{"formula": "NbVO5", "sg": "#31", "case": "Mo_Nb, with 12.5% molybdenum", "xc": "DFT (PBEsol)", "net spin moment of the cell [μB]": 0.982}
{"formula": "ilmenite-type ZnSnO3", "sg": "R-3", "case": "Mn substituting for Sn, 1 in 8", "xc": "DFT (PBEsol)", "net spin moment of the cell [μB]": 3, "largest spin moment on one atom [μB]": 2.502}
{"formula": "ordered WSe0.5S0.25Te1.25", "sg": "#8", "xc": "r²SCAN+rVV10", "electron effective mass [electron masses]": 0.47}
{"formula": "chalcopyrite zinc tin arsenide", "case": "W_Zn, with 10% tungsten", "xc": "hybrid DFT (HSE06)", "theoretical widest gap near the Fermi level [eV]": 0.489, "theoretical gap between filled and empty levels [eV]": 0.364, "lab value": "undoped ZnSnAs2 (I-42d): band gap 0.73 eV"}
{"formula": "Hf3Cu2Zn3", "sg": "#189", "xc": "OFR2", "density of states within about 0.4 eV of the Fermi level [states/eV per atom]": 0.783}
{"formula": "Zr2Sb", "sg": "#139", "xc": "TM", "remark": "doubtful: it includes the strain energy of another functional's geometry", "formation energy [eV per atom]": -0.77}
{"formula": "anti-CdCl2-type Cs2O", "sg": "R-3m", "case": "(11-20) surface, 6.2 Å film", "xc": "PBE0@PBE", "theoretical smallest direct gap [eV]": 2.776, "lab value": "bulk Cs2O (R-3m): smallest direct gap 2.2 eV (powder, 4.2 K, optical absorption)"}
{"formula": "lead dioxide", "sg": "#62", "case": "(001) facet, t_film = 11.3 Å", "xc": "hybrid DFT (HSE06)", "theoretical smallest direct gap [eV]": 1.286}
{"formula": "BaLaFeO4", "sg": "I4mm", "case": "(100) surface, 5.6 Å film", "xc": "hybrid DFT (HSE06)", "magnetic moment [μB per atom]": 0.71}
{"formula": "Sr2AuAl", "sg": "#160", "case": "neutral Al_Au, 52 atoms/cell", "xc": "DFT (r2SCAN)", "density of states within about 0.4 eV of the Fermi level [states/eV per atom]": 0.785}
{"formula": "Mg3Pd2AuGa3", "sg": "P-62m", "xc": "hybrid DFT (HSE06)", "remark": "doubtful", "density of states within about 0.4 eV of the Fermi level [states/eV per atom]": 0.250}
{"formula": "Ti2TaCo3", "sg": "Imma", "case": "(001) surface, 11.8 Å film", "xc": "DFT (PBEsol)", "density of states within about 0.2 eV of the Fermi level [states/eV per atom]": 1.021}
{"formula": "SrAgCrTe3", "sg": "#11", "case": "(010) facet, t_film = 8.4 Å", "xc": "DFT (PBEsol)", "ionization energy [eV]": 4.21}
{"formula": "La2RuIr3", "sg": "#194", "xc": "r²SCAN-L", "density of states within about 0.4 eV of the Fermi level [states/eV per atom]": 0.783}
{"formula": "Sc4Zr", "sg": "#12", "case": "Ti_Sc, 1/24 substitution", "xc": "hybrid DFT (HSE06)", "density of states within about 0.4 eV of the Fermi level [states/eV per atom]": 1.082}
{"formula": "Au5Cu6Zn", "sg": "#71", "case": "Ga_Au (site 2 of 3), 1/15 substitution", "xc": "DFT (r2SCAN)", "substitution energy [eV]": -0.15}
{"formula": "ceria (CeO2)", "sg": "#225", "case": "(111) facet, t_film = 6.2 Å", "xc": "r²SCAN-L", "remark": "doubtful: it includes the strain energy of another functional's geometry", "surface energy [J/m²]": 0.78, "lab value": "CeO2 (Fm-3m): mean surface energy 1.16 J/m² (surface enthalpy, anhydrous surface, averaged over facets, calorimetry on nanoparticles)"}
{"formula": "ordered Al4P2.5As0.5Bi", "sg": "#6", "xc": "PBEsol+D3(BJ)", "remark": "doubtful: it includes the strain energy of another functional's geometry", "energy of mixing from Al8P5As3 and Al8P5Bi3 in the Pm structure [meV/atom]": 9.770}
{"formula": "Co4MnY", "sg": "F-43m", "case": "neutral Y on the Mn site, calculated in a cell of 24 atoms", "xc": "DFT (r2SCAN)", "mean outward shift of the defect site's first shell of neighbours [Å]": 0.075, "largest shift of a host atom [Å]": 0.078}
{"formula": "Ta3W2Mo2", "sg": "#69", "xc": "hybrid DFT (HSE06)", "density of states within about 0.4 eV of the Fermi level [states/eV per atom]": 0.522}
{"formula": "CaRhZn", "sg": "#62", "case": "(010) facet, t_film = 8.7 Å", "xc": "DFT (PBEsol)", "work function [eV]": 3.48}
{"formula": "TaNbO5", "sg": "C2", "case": "neutral O vacancy (site 1 of 6), 28-atom cell", "xc": "N12-SX", "theoretical widest gap near the Fermi level [eV]": 3.196, "theoretical gap between filled and empty levels [eV]": 1.124}
{"formula": "high-pressure hexagonal lithium carbonate", "case": "neutral V_C, vs. pure elements, 36 atoms/cell", "xc": "mBEEF", "remark": "doubtful: it includes the strain energy of another functional's geometry", "formation energy [eV]": 6.26}
{"formula": "CaMg4Au2", "sg": "#136", "xc": "PET-MAD-S 1.6 (machine-learned potential)", "formation energy [eV per atom]": -0.52}